First-principles data

C2H6Br5SeTa [Cmc21], +1.6% biaxial strain in the (100) plane | r²SCAN+D3(BJ) | hole effective mass m$_{h}$* harmonically averaged over directions: 3.140 mₑ | energy relative to the unstrained structure: 0.573 meV per atom | mean in-plane stress σ$_{∥}$ (positive = tensile): 0.311 GPa
indium(II) sulfide (InS) [Fm-3m], at 1.5 GPa | PET-MAD-S 1.6 (machine-learned potential) | average volume per atom: 21.8 Å³ per atom [experiment: InS (Pnnm) at ambient pressure: volume = 23.29 Å³/atom (diffraction)]
PdAu2F5 [C2/m] | rev-vdW-DF2 | average volume per atom: 16.0 Å³ per atom
Cu$_{2}$HgSnS$_{2}$Te$_{2}$ [Fmm2] | r2SCAN meta-GGA | average volume per atom: 25.7 Å³ per atom
Y$_{2}$ZnMnO$_{6}$ [C2/m], FM | optB88-vdW (remark: doubtful: it includes the strain energy of another functional's geometry) | formation energy per atom: -3.04 eV per atom
nine-layer rhombohedral barium ruthenium trioxide, +0.75% [1-100] uniaxial strain | GGA-PBEsol | theoretical bandgap: 0.00 eV
K$_{2}$Ga$_{2}$As$_{3}$ [P2$_{1}$/c], +0.75% [100] uniaxial strain | HSE06 hybrid DFT | distance from K to its farthest first-shell neighbor: 3.708 Å | ⟨ε$_{⊥}$⟩: -0.143 %
Cu$_{2}$AgInTiSe$_{4}$ [P-42m] | PET-OMat-S (machine-learned potential) | formation energy per atom: -0.48 eV per atom
LuScSi [I4/mmm], biaxial ε$_{∥}$ = -1%, (001) plane | DFT-LDA | average DOS within approximately ±0.2 eV of the Fermi level: 1.274 states/eV per atom
C28H14Cl2N4 [P-1], +2.25% biaxial strain in the (001) plane | r²SCAN+D3(BJ) | energy relative to the unstrained structure: 0.540 meV per atom | mean in-plane stress σ$_{∥}$ (positive = tensile): 0.342 GPa
NiWSb$_{2}$ [P6$_{3}$/mmc] | r2SCAN meta-GGA | average volume per atom: 18.7 Å³ per atom
Ni$_{6}$PtPd [Fm-3m] | GGA-PBEsol | density: 11.71 g/cm3 | average distance from each atom to its closest neighbor: 2.540 Å | a-axis lattice constant: 7.184 Å | average of the 12 shortest interatomic distances from the Ni site: 2.540 Å
C$_{6}$H$_{4}$BrN$_{3}$ [Fdd2] | DFT-LDA | theoretical lowest direct band-gap energy E$_{dir}$: 2.725 eV
Mn$_{3}$Ni$_{2}$IrSi$_{6}$ [C2/m] | GGA-PBEsol | average volume per atom: 11.1 Å³ per atom
MgIn$_{4}$Sb$_{4}$S [R3m] | PET-OMat-S (machine-learned potential) | G$_{VRH}$: 16.05 GPa | VRH-averaged elastic modulus E: 42.17 GPa | elastic stiffness coefficient c$_{11}$: 63.34 GPa | elastic stiffness coefficient c$_{12}$: 28.43 GPa | elastic stiffness coefficient c$_{13}$: 20.72 GPa | elastic stiffness coefficient c$_{33}$: 73.00 GPa
Sc$_{2}$S$_{2}$Se [R-3m] | DFT-LDA | average volume per atom: 20.8 Å³ per atom